DFT results

Ni₅RuAl₆ (Cmmm)
functional: PET-OMat-S (machine-learned potential)
shear modulus (Hill average): 58.42 GPa
Young's modulus (Hill average): 156.7 GPa
Poisson's ratio (Hill average): 0.341
longitudinal speed of sound in a polycrystal: 6.220 km/s
transverse speed of sound in a polycrystal: 3.056 km/s
elastic Debye temperature: 442.5 K

beta-BeO, under biaxial strain of -1% in the (001) plane
functional: GW (G₀W₀@PBEsol)
calculated smallest direct gap: 10.11 eV
observed: unstrained BeO (wurtzite, P63mc): band gap = 10.6 eV

BaSb₃ (P2₁/c), under biaxial strain of -3.6% in the (001) plane
functional: B1WC
calculated smallest direct gap: 1.197 eV

MgCdZnHgTe4 (Pmm2), +1% uniaxial strain along [010]
functional: HSE12s
calculated smallest direct gap: 1.538 eV

2H-InAs
functional: r2SCAN meta-GGA
remark: doubtful: the gap is so narrow that the bands may be crossed or inverted
calculated smallest direct gap: 0.133 eV
observed: InAs (wurtzite, P63mc): band gap = 0.44 eV (nanostructure, 300 K, polarized photocurrent spectroscopy)

VMo₃S₇Se (P3m1), cell parameters taken from TaMo₃S₇Se
functional: r²SCAN+D3(BJ)
density of states within about 0.4 eV of the Fermi level: 0.116 states/eV per atom
spin polarisation near the Fermi level: -36.44 %
largest spin moment on one atom: 0.987 μB

ilmenite CdSnO₃ (R3̄), uniaxially strained by +2.4% along [11̄00]
functional: GW (G₀W₀@HSE06)
calculated smallest direct gap: 3.084 eV
observed: unstrained CdSnO3 (ilmenite, R-3): band gap = 3.07 eV

Cu₃Ag₃Sn₂Bi₂ (Pm)
functional: HSE06 hybrid DFT
energy of formation: 0.08 eV/atom

InAlWO6 (P-31c), +2.4% biaxial strain in the (11-20) plane
functional: DFT (PBEsol)
mean electron mass: 0.87 m_e

C6H14Cl4CoN2 (P21/c)
functional: SevenNet-0+D3(BJ) (machine-learned potential)
volume: 10.5 Å³/atom
observed: volume = 10.79 Å³/atom (120 K, diffraction)

Ni₂MnGa (I4/mmm), at 5 gigapascals
functional: DFT (PBEsol)
mean Fermi velocity: 4.198 10⁵ m/s
largest spin moment on one atom: 3.154 μB
magnetocrystalline anisotropy (positive for an easy axis): -0.117 meV/atom
magnetocrystalline anisotropy per volume (positive for an easy axis): -1.656 MJ/m³
orbital moment of the most magnetic element: 0.024 μB
observed: Ni2MnGa (L2_1, Fm-3m) at ambient pressure: ordered moment = 2.74 μB (for Mn, extrapolated to 0 K, polarised neutron scattering); Ni2MnGa (martensite) at ambient pressure: magnetic anisotropy constant = 0.117 MJ/m³ (single crystal, uniaxial constant Ku, martensite phase)

TaNi₂Al₂Ge (I4/mmm)
functional: DFT (PBEsol)
density of states within about 0.4 eV of the Fermi level: 0.332 states/eV per atom

K₂MnCl₄Br₂ (I4/mmm), uniaxially strained by +2.4% along [001]
functional: DFT (PBEsol)
largest spin moment on one atom: 2.878 μB
magnetocrystalline anisotropy (positive for an easy axis): -0.035 meV/atom
magnetocrystalline anisotropy per volume (positive for an easy axis): -0.210 MJ/m³
orbital moment of the most magnetic element: -0.003 μB
energy relative to the unstrained cell: 0.592 meV/atom
uniaxial stress, positive in tension: 0.366 GPa

Cs3K2AuAs2 (R-3m)
functional: SCAN
calculated band gap: 1.23 eV

ordered Ga₀.₇₅Al₀.₂₅P₀.₆₂₅Sb₀.₃₇₅ (R3m)
functional: r2SCAN meta-GGA
volume: 23.5 Å³/atom

ScAgCr₂O₈ (I4̄m2), at 12 gigapascals
functional: vdW-DF3-opt2
calculated smallest direct gap: 0.503 eV

ordered CdS₀.₂Te₀.₈ (R3̄m)
functional: r2SCAN meta-GGA
volume: 26.6 Å³/atom

TaMnSe₅ (P2₁/m), uniaxially strained by +0.75% along [010]
functional: rVV10
remark: not the ground state
longest distance from Se to its first shell of neighbours: 2.811 Å
mean transverse strain: -0.173 %

C₆H₉InF₃NO (P2₁/c)
functional: HSE06+D3(BJ)
remark: doubtful
mean electron mass: 8.78 m_e

Sr₃Mg₂P₄ (C2/m), under biaxial strain of +1% in the (100) plane
functional: r2SCAN meta-GGA
lattice constant a: 15.99 Å
lattice constant b: 4.380 Å
lattice constant c: 6.916 Å
density: 3.225 g/cm³
mean distance to the nearest neighbour: 2.675 Å
shortest distance from Sr to its first shell of neighbours: 3.065 Å

Ge₅Se₅S (Cm)
functional: DFT (PBEsol)
volume: 21.6 Å³/atom

Na3SeH (Pm-3m)
functional: r2SCAN meta-GGA
energy of formation: -0.86 eV/atom

Co4Pd (R-3m), no spin
functional: DFT (PBEsol)
lattice constant a: 2.502 Å
lattice constant c: 30.25 Å
density: 10.39 g/cm³
mean distance to the nearest neighbour: 2.404 Å

C₂Cl₁₆Si₆ (P1̄), at 4.5 gigapascals
functional: PET-MAD-S 1.6+D3(BJ) (machine-learned potential)
lowest optical phonon at the zone centre (negative if imaginary): 45.20 cm⁻¹

MnNi₅Cu₂ (I4/mmm), at 4 gigapascals
functional: DFT (PBEsol)
lattice constant a: 3.503 Å
lattice constant c: 13.79 Å
density: 9.331 g/cm³
mean distance to the nearest neighbour: 2.448 Å
shortest distance from Ni to its first shell of neighbours: 2.442 Å
longest distance from Ni to its first shell of neighbours: 2.479 Å

TiVCr₂N₄ (Pmm2), at 4.5 gigapascals
functional: r2SCAN meta-GGA
net moment: 0.87 μB/atom

ordered Ta₀.₅Nb₀.₅W₀.₅Mo₀.₅ (P4/nmm)
functional: PET-OMat-S (machine-learned potential)
energy relative to the F-43m order: -0.978 meV/atom

ScRhGe (P6̄2m), uniaxially strained by +1.6% along [112̄0]
functional: WC
density of states within about 0.2 eV of the Fermi level: 0.436 states/eV per atom

NbZnI₄ (C2/m)
functional: r²SCAN+D3(BJ)
energy of formation: -0.61 eV/atom

MgPd₅Cd₂ (I4/mmm)
functional: r2SCAN meta-GGA
volume: 16.1 Å³/atom

Fe₄CoMn₄ (I4/mmm)
functional: SevenNet-l3i5 (machine-learned potential)
bulk modulus: 251 GPa

PbMg2Se2Te (Immm), +1.5% uniaxial strain along [001]
functional: HSE06 hybrid DFT
mean electron mass: 0.30 m_e